Simulation summary

We ran r²SCAN on Mg2Au3Sb (P-3m1) and found that its volume is 19.5 Å³ per atom.

We ran WC on ZnS (zinc monosulfide) (No. 186) (under 10 GPa) and found that its volume is 17.4 Å³ per atom. In the lab, ZnS (4-layer polytype, P63mc) at ambient pressure shows a volume of 19.81 Å³/atom (diffraction).

When Al1 Ga2 N3 (No. 119) (uniaxial strain ε = +0.8% along [110]) is calculated with r²SCAN, the volume is 11.1 Å³ per atom.

When Co4 Cr3 Zn1 (No. 166) is calculated with HSE06 (remark: doubtful: the cell isn't fully relaxed), the volume is 13.5 Å³ per atom.

When Pb2SnZnSe4 (Pm) is calculated with MACE-MPA-0 (machine-learned potential), the volume is 32.8 Å³ per atom.

When Cl6 Ge1 K2 Zn1 (No. 146) (-1.5% (10-10) biaxial strain) is calculated with PET-OMAD-S (machine-learned potential), the volume is 30.0 Å³ per atom.

We ran r²SCAN+D4 on Al6 C6 Ca1 Mg2 (No. 162) and found that its volume is 11.9 Å³ per atom.

We ran rev-vdW-DF2 on Zr2Ge (P4/nmm) and found that its volume is 19.9 Å³ per atom.

When As1 P2 Ta3 (No. 43) is calculated with r²SCAN, the volume is 16.3 Å³ per atom.

When SrO (strontium monoxide) (No. 194) is calculated with rigid-ion Morse (force field), the volume is 17.2 Å³ per atom. As measured, SrO (Fm-3m) has a volume of 17.19 Å³/atom (298 K, diffraction).

When NbRh2Al3 (P4/mmm) is calculated with PBEsol, the volume is 14.2 Å³ per atom.

When Ag2CuSiTe4 (I-42m) is calculated with r²SCAN, the volume is 28.7 Å³ per atom.